First-principles data

Sc8HfP6 in R-3, at 1.5 GPa by OFR2 → volume 19.8 Å³/atom
P in Pa-3, #205 by rev-vdW-DF2 → volume 33.2 Å³/atom [measured: P (Cmce): volume 19.03 Å³/atom (293 K, diffraction)]